Calculations on Mg2HfZrIr2Ga2 (space group P-4m2) with hybrid DFT (HSE06) yield a computed band gap of 0.00 eV. With DFT (PBEsol), we obtain for Ce2ZnNiN (space group P4/mmm) a bulk modulus of 104 GPa. With DFT (PBEsol), we obtain for Sr2Zn4Ga3Sn (space group P-4m2) (under an applied pressure of 4 GPa) a volume of 19.5 Å³/atom. With WC, we obtain for Ta7Ge (space group Pm-3) a density of states within about 0.2 eV of the Fermi level of 0.776 states/eV per atom. Calculations on BaZrPbO5 (space group C2/c) with hybrid DFT (HSE06) yield a computed band gap of 2.78 eV. Calculations on CdZrO3 (space group Pnma) with DFT (r2SCAN) yield a computed band gap of 3.14 eV. Calculations on MnFe2PdCo2 (space group P4mm) with MACE-MPA-0 (machine-learned potential) yield an energy of formation of -0.04 eV/atom. Calculations on Ga4Sb3As7 (space group R3) (using the Ga4Al3As7 cell parameters) with hybrid DFT (HSE06) yield a computed band gap of 0.00 eV. With DFT (PBEsol), we obtain for ZrSi2 (space group Cmcm) (+2.25% uniaxial strain along [100]) an energy relative to the unstrained cell of 5.074 meV/atom and a uniaxial stress, positive in tension of 4.401 GPa. Calculations on In3Ga4P6As (space group Cm) (-2.25% biaxial strain parallel to (100)) with DFT (r2SCAN) yield a computed band gap of 1.46 eV. With DFT (r2SCAN), we obtain for In3CuAl3Ge2 (space group P-62m) a density of states within about 0.2 eV of the Fermi level of 0.406 states/eV per atom. With hybrid DFT (HSE06), we obtain for La2Ir3CuGa4 (space group P-4m2) (-2% biaxial strain parallel to (110)) a computed band gap of 0.00 eV. Calculations on La4Ni3PtO10 (space group P-1) (-3% biaxial strain parallel to (001)) with DFT (r2SCAN) yield a volume of 12.7 Å³/atom. Calculations on Li2MnCl4 (space group I-42m) (+2.4% biaxial strain in the (001) plane, other dimensions held) with DFT (PBEsol) yield a largest spin moment on one atom of 4.337 μB, a magnetocrystalline anisotropy (positive for an easy axis) of -0.003 meV/atom, a magnetocrystalline anisotropy per volume (positive for an easy axis) of -0.022 MJ/m³, an orbital moment of the most magnetic element of 0.003 μB, an energy relative to the unstrained cell of 1.363 meV/atom and a mean in-plane stress, positive in tension of 0.523 GPa. With M06-SX, we obtain for MgHg2Te3 (space group P-3m1) a density of states within about 0.2 eV of the Fermi level of 0.348 states/eV per atom. Calculations on In3GaP4 (space group R-3m) with hybrid DFT (HSE06) yield a computed band gap of 0.00 eV. Experiment gives In0.75Ga0.25P (P63mc) a band gap of 1.6 eV (nanostructure, 10 K, photoluminescence assigned to band-to-band emission). Calculations on BaCuSeF (space group P4/nmm) (using the SrCuSeF cell parameters) with WC yield a hole mass (harmonic mean over directions) of 0.616 m_e. Calculations on Fe8Ag (space group I4/mmm) (-3.6% biaxial strain parallel to (001)) with PBEsol+DMFT yield a largest lasting moment of a d shell in the paramagnet of 1.803 μB and a largest instantaneous moment of a d shell of 2.366 μB. Calculations on Ti2NiAl3 (space group R-3m) (using the Hf2NiAl3 cell parameters) with DFT (r2SCAN) yield a bulk modulus of 93 GPa. Calculations on Nb2Mn3Au (space group P63/mmc) with DFT (PBEsol) yield a bulk modulus of 248 GPa. With PBEsol+D3(BJ), we obtain for AgC4N3 (space group Ima2) a computed band gap of 3.34 eV. With DFT (LDA), we obtain for MoReIrGe (space group F-43m) (on the lattice of MoMnIrGe) a computed band gap of 0.00 eV. With DFT (r2SCAN), we obtain for Sr2Cu6Sn (space group C2/m) a density of states within about 0.2 eV of the Fermi level of 0.391 states/eV per atom. With DFT (r2SCAN), we obtain for Zr2CuAsP (space group P3m1) a volume of 17.3 Å³/atom. With hybrid DFT (HSE06), we obtain for MnFeCd (space group Pnma) (remark: doubtful) a volume of 17.2 Å³/atom. Calculations on Co5Cu2Ag7 (space group P4/mmm) with BEEF-vdW yield a computed band gap of 0.00 eV. Calculations on ReB3 (space group R-3m) (+3% biaxial strain parallel to (0001)) with DFT (r2SCAN) yield a density of states within about 0.2 eV of the Fermi level of 0.350 states/eV per atom and a mean in-plane stress, positive in tension of 14.24 GPa. Calculations on SrHg2InBi (space group C2/m) (+2% biaxial strain parallel to (010)) with DFT (r2SCAN) yield a longest distance from Sr to its first shell of neighbours of 3.963 Å and a strain normal to the (010) plane of -2.388 %. Calculations on Sn3ZnS4 (space group Pm-3m) with DFT (PBEsol) yield an energy of formation of -0.39 eV/atom. With vdW-DF2, we obtain for Cu2GeSe3 (space group Cc) (sheared by +2.4% between the [100] and [010] axes) an energy relative to the unstrained cell of 1.046 meV/atom and a shear stress of 0.561 GPa. With LAK, we obtain for TiMo2TaSi4 (space group Pmm2) (-2.4% biaxial strain parallel to (100)) (remark: doubtful) a density of states within about 0.2 eV of the Fermi level of 0.421 states/eV per atom. Calculations on W3Si2 (space group P4/mbm) (using the Nb3Si2 cell parameters) with WC yield a density of states within about 0.2 eV of the Fermi level of 0.686 states/eV per atom.